First-principles data

| compound | symmetry | expt. | theory | remark | result |
|---|---|---|---|---|---|
| Mg2RhAlIn2 | C2/m | - | PET-MAD-S 1.6 (machine-learned potential) | - | Hill shear modulus 41.46 GPa; Young's modulus (Voigt–Reuss–Hill average) 106.8 GPa; maximum zone-centre vibrational frequency of the computational cell 358.9 cm⁻¹; Poisson's ratio from the Hill-averaged bulk and shear moduli 0.288; longitudinal acoustic velocity (polycrystalline average) 4.891 km s⁻¹; isotropic aggregate V_S 2.670 km s⁻¹ |
| RbTaSI3Cl | P1 | - | DFT (r2SCAN) | - | Hill shear modulus 4.79 GPa; Young's modulus (Voigt–Reuss–Hill average) 11.75 GPa; maximum zone-centre vibrational frequency of the computational cell 461.6 cm⁻¹; Poisson's ratio from the Hill-averaged bulk and shear moduli 0.228; longitudinal acoustic velocity (polycrystalline average) 1.747 km s⁻¹; isotropic aggregate V_S 1.037 km s⁻¹ |
| chalcopyrite CdSiAs2 | - | - | DFT (PBEsol) | - | Hill shear modulus 32.27 GPa; Young's modulus (Voigt–Reuss–Hill average) 83.49 GPa; C11 100.7 GPa; C12 50.96 GPa; C13 54.45 GPa; C33 87.06 GPa |
| Zr3HfCN3 | P4mm | - | MACE-MPA-0 (machine-learned potential) | - | Hill shear modulus 154.5 GPa; Young's modulus (Voigt–Reuss–Hill average) 386.7 GPa; C11 458.1 GPa; C12 178.2 GPa; C13 134.8 GPa; C33 520.5 GPa |
| Cd2Zn3S4Se | I-4m2 | - | PET-MAD-S 1.6 (machine-learned potential) | - | Hill shear modulus 23.00 GPa; Young's modulus (Voigt–Reuss–Hill average) 61.77 GPa; C11 104.7 GPa; C12 33.69 GPa; C13 56.02 GPa; C33 89.93 GPa |
| CaSnO3 | Cmcm | CaSnO3 (Pnma): shear modulus 88 GPa (powder, ultrasonic interferometry); CaSnO3 (orthorhombic, Pnma): longitudinal speed of sound 6.97 km/s (polycrystal), transverse speed of sound 4.02 km/s (polycrystal) | PET-OMAD-S (machine-learned potential) | - | Hill shear modulus 71.92 GPa; Young's modulus (Voigt–Reuss–Hill average) 184.0 GPa; maximum zone-centre vibrational frequency of the computational cell 655.7 cm⁻¹; Poisson's ratio from the Hill-averaged bulk and shear moduli 0.279; longitudinal acoustic velocity (polycrystalline average) 6.443 km s⁻¹; isotropic aggregate V_S 3.567 km s⁻¹ |
| Mn8C3N | C2/m | - | PET-OMat-S (machine-learned potential) | - | Hill shear modulus 94.96 GPa; Young's modulus (Voigt–Reuss–Hill average) 234.3 GPa; maximum zone-centre vibrational frequency of the computational cell 704.2 cm⁻¹; Mn2N–Mn2C mixing energy (Pnnm endmembers as reference) -0.299 meV per atom; Poisson's ratio from the Hill-averaged bulk and shear moduli 0.234; longitudinal acoustic velocity (polycrystalline average) 6.263 km s⁻¹ |
| Mg3BeH4F4 | C2 | - | PET-MAD-S 1.6 (machine-learned potential) | doubtful: the cell is unstable against strain in DFT | Hill shear modulus 3.36 GPa; Young's modulus (Voigt–Reuss–Hill average) 8.38 GPa; Poisson's ratio from the Hill-averaged bulk and shear moduli 0.246; longitudinal acoustic velocity (polycrystalline average) 2.755 km s⁻¹; isotropic aggregate V_S 1.599 km s⁻¹; Debye temperature derived from elastic moduli 205.3 K |